When Ba2YNbO6 (Fm-3m) is measured, the band gap is 3.8 eV (powder, diffuse reflectance).
Task: estimate the DFT-PBEsol result for Ba2YNbO6 (space group Fm-3m).
Answer: calculated smallest direct gap 3.012 eV

In the lab, Sr2CaWO6 (P21/c) shows a volume of 13.84 Å³/atom (293 K, diffraction).
Task: estimate the MACE-MPA-0 (machine-learned potential) result for the strontium calcium tungsten oxide Sr₂CaWO₆ (space group Pmmn).
Answer: volume 14.9 Å³ per atom

Q: What does DFT-PBE give for intermetallic GaAl₂ (space group I4/mmm) (under uniaxial strain of -0.8% in the [100] direction)?
A: The calculated band gap is 0.00 eV.

Task: estimate the DFT-PBEsol result for ordered BaZr₀.₅Hf₀.₅O₃ (space group Fm3̄m) (at the lattice parameters of Ba₂ZrTiO₆).
Answer: Poisson's ratio (Hill average) 0.269, longitudinal speed of sound in a polycrystal 7.012 km/s, transverse speed of sound in a polycrystal 3.941 km/s and elastic Debye temperature 546.8 K